According to PBE, α-silicon nitride [No. 159] (+2.4% biaxial strain in the (10-10) plane) has a lattice constant c of 5.796 Å, a density of 3.019 g/cm³, a mean distance to the nearest neighbour of 1.754 Å, a shortest distance from N to its first shell of neighbours of 1.743 Å, a longest distance from N to its first shell of neighbours of 1.786 Å and a strain normal to the (10-10) plane of -1.521 %. Experiment gives unstrained Si3N4 (P31c) a = 7.765, c = 5.628 Å (diffraction). Experiment gives unstrained Si3N4 (α, P31c) a density of 3.2 g/cm³ (ceramic, hot pressed).

According to PBE, BaCuIrAs2 [No. 119] (remark: doubtful) has a lattice constant c of 12.32 Å.

According to PBEsol, Ba3Au2 [No. 148] has a lattice constant c of 18.85 Å, a density of 7.455 g/cm³, a mean distance to the nearest neighbour of 3.307 Å and a shortest distance from Ba to its first shell of neighbours of 3.294 Å.

According to r²SCAN, Rb2O6IBr [No. 160] (+0.5% biaxial strain in the (10-10) plane) has a lattice constant c of 16.13 Å, a density of 4.227 g/cm³, a mean distance to the nearest neighbour of 2.005 Å, a shortest distance from I to its first shell of neighbours of 1.809 Å and a longest distance from I to its first shell of neighbours of 1.809 Å.

At the PBEsol level, CoNiCu [No. 107] (+1% biaxial strain in the (100) plane) shows a lattice constant c of 10.69 Å, a density of 9.242 g/cm³, a mean distance to the nearest neighbour of 2.428 Å, a shortest distance from Co to its first shell of neighbours of 2.418 Å, a longest distance from Co to its first shell of neighbours of 2.536 Å and a strain normal to the (100) plane of -0.642 %.

At the PBEsol level, t-zirconia (+1.6% uniaxial strain along [100]) shows a lattice constant c of 5.170 Å, a density of 6.112 g/cm³, a mean distance to the nearest neighbour of 2.076 Å, a shortest distance from Zr to its first shell of neighbours of 2.068 Å, a longest distance from Zr to its first shell of neighbours of 2.092 Å and a mean transverse strain of -0.519 %. Measurements on unstrained ZrO2 (tetragonal, P42/nmc) find a = 3.599, c = 5.193 Å (powder, XRD Le Bail refinement) and a density of 6.1 g/cm³ (high-temperature form).

According to PBE+D3(BJ), NbTi2MoS8 [No. 187] (-0.8% uniaxial strain along [11-20]) has a lattice constant c of 23.55 Å, a density of 4.164 g/cm³, a mean distance to the nearest neighbour of 2.422 Å, a shortest distance from Nb to its first shell of neighbours of 2.452 Å, a longest distance from Nb to its first shell of neighbours of 2.458 Å and a mean transverse strain of 0.218 %.

According to r²SCAN, LaZnSbS [P4/nmm] (-4.5% biaxial strain in the (100) plane) has a lattice constant c of 9.130 Å, a density of 6.006 g/cm³, a mean distance to the nearest neighbour of 2.730 Å, a shortest distance from S to its first shell of neighbours of 2.788 Å, a longest distance from S to its first shell of neighbours of 2.826 Å and a strain normal to the (100) plane of 5.957 %.